Crystal & Space group & System & measured & Theory & Remark & Result \\
\hline
YS$_2$ & P2$_1$/c, monoclinic & - & - & DFT-LDA & doubtful: it includes the strain energy of another functional's geometry & formation enthalpy -2.0 eV atom⁻¹ \\
Hg2GeSe4 & I-42m & - & - & GGA-PBEsol & - & orientationally averaged effective hole mass (harmonic average) 0.160 m₀; optical transition energy (median) 3.378 eV \\
CS2 & Cmce & - & - & r2SCAN+rVV10 & - & average volume per atom 25 A^3/atom \\
half-Heusler ErNiSb & - & - & volume 20.55 Å³/atom (diffraction) & GGA-PBEsol & - & average volume per atom 20 A^3/atom \\
Rh$_3$Ni$_3$Ru$_2$Al$_8$ & P4/mmm, tetragonal & P4/mmm order with 67% unlike pairs & - & DFT-LDA & doubtful: it includes the strain energy of another functional's geometry & energy relative to the P4/mmm ordering with 50% unlike pairs 12.44 meV atom⁻¹ \\
Sc$_4$CP$_2$ & I4/mmm, tetragonal & - & - & PET-OMat-S (machine-learned potential) & - & average volume per atom 18 A^3/atom \\
Ti$_5$SSe$_5$Te$_4$ & P3m1, trigonal & - & - & HSE06+D3(BJ) & doubtful: it includes the strain energy of another functional's geometry & formation enthalpy -1.1 eV atom⁻¹ \\
C$_4$F$_4$S$_3$ & P$\bar{1}$, triclinic & - & - & r2SCAN+D3(BJ) & without LO-TO splitting & top zone-centre optical mode 1531 cm⁻¹ \\
Rb$_2$SnBr$_2$I$_2$ & I4/mmm, tetragonal & - & - & GGA-PBEsol & - & average electron effective mass 0.16 m₀ \\
Zr5GaGe2 & I4/mcm & - & - & r²SCAN & - & calculated E$_g$ 0.0 eV \\
Ca$_2$FeIr$_4$Ge$_3$ & P$\bar{4}$m2, tetragonal & - & - & r²SCAN & - & magnetization M 0.4 Bohr magnetons per atom \\
BaBiCuS$_3$ & Cmcm, orthorhombic & - & - & mBEEF & - & calculated E$_g$ (direct) 1.778 eV \\